Calculated properties

At the PBE0@PBE level, rhombohedral CdZnSn₂O₆ [R3, #146] (-1.5% isotropic strain within the (101̄0) plane) shows a computed electronic band gap of 3.9 eV.
According to WC, hexagonal Mo₂NbN₃ [P6̄, #174] (in the unit cell of Ta₂NbN₃) has a DOS near EF (about ±0.2 eV) of 0.854 states/eV per atom.
At the MACE-MPA-0 (machine-learned potential) level, CsAuAgCl3 [Ama2] (+3.6% biaxial strain in the (001) plane, other dimensions held) shows a strain energy Es of 4.636 meV atom⁻¹ and an average in-plane stress (σxx + σyy)/2 (tensile > 0) of 0.523 GPa.
At the DFT-PBEsol level, rhombohedral Pt₄Na₇Sb [R3m, #160] (in the unit cell of Pt₄Bi₇Sb) shows a DOS near EF (about ±0.4 eV) of 0.317 states/eV per atom.
At the DFT-PBE level, hexagonal CuNi [P6̄m2, #187] shows a computed electronic band gap of 0.0 eV.
According to DFT-PBEsol, diamond cubic silicon has a Poisson's ratio (Hill) of 0.232, an empirical-model Hv of 9.245 GPa, an aggregate compressional wave velocity VP of 8.697 km/s, a S-wave velocity of the polycrystalline material of 5.141 km/s and a Debye characteristic temperature from elastic data of 623.3 K. Experiment gives Si (Fd-3m) a Poisson's ratio of 0.28 (298 K), a Knoop hardness of 1150 kgf/mm², or 11.28 GPa (diamond, 300 K), a longitudinal speed of sound of 9.04 km/s, a transverse speed of sound of 5.5 km/s and a Debye temperature of 658 K (value at 0 K).
According to rigid-ion Morse (force field), ZnSnO3 [Cm] has a cell volume per atom of 12 A^3/atom.
At the PET-OMat-S+D3(BJ) (machine-learned potential) level, trigonal CdZnO₂ [P3m1, #156] (-1.5% isotropic strain within the (0001) plane) shows a cell volume per atom of 14 A^3/atom.
According to DFT-PBEsol, trigonal Au₂CuSn₃ [P3̄m1, #164] has a DOS near EF (about ±0.4 eV) of 0.336 states/eV per atom.
According to Buckingham (force field), hexagonal titania [P6₂22, #180] (-4.5% isotropic strain within the (112̄0) plane) has a cell volume per atom of 21 A^3/atom. Experiment gives unstrained TiO2 (P42/mnm) a volume of 10.41 Å³/atom (diffraction).
At the MACE-MPA-0 (machine-learned potential) level, rocksalt thorium monocarbide (remark: without LO-TO splitting) shows a highest phonon wavenumber at q = 0 (without LO–TO splitting) of 71 1/cm.
According to DFT-r2SCAN, γ-Si3N4 [Fd-3m] (remark: doubtful: it includes the strain energy of another functional's geometry) has a formation enthalpy of -1.2 eV/atom. Measurements on Si3N4 (Fd-3m) find a formation enthalpy of -776 kJ/mol (powder, oxide melt drop solution calorimetry).
At the DFT-r2SCAN level, monoclinic lead tellurite [P2₁/m, #11] (uniaxial strain ε = +2% along [010]) shows an effective mass of electrons of 1.55 m0.
At the MACE-MPA-0+D3(BJ) (machine-learned potential) level, trigonal Mg₂Cd₄Se₃Te₃ [P3m1, #156] (uniaxial strain ε = -1.6% along [112̄0]) shows a strain energy Es of 0.883 meV atom⁻¹ and a σ (uniaxial, tension positive) of -0.570 GPa.
According to DFT-PBEsol, orthorhombic GeSiO₄ [Cmmm, #65] (remark: without LO-TO splitting) has a highest phonon wavenumber at q = 0 (without LO–TO splitting) of 872 1/cm.
At the DFT-PBE level, monoclinic Sc₄Ga₃BN₈ [Pm, #6] shows a shortest Ga–X distance (X in the first shell) of 1.920 Å and a longest Ga–neighbour distance in the first coordination sphere of 2.130 Å.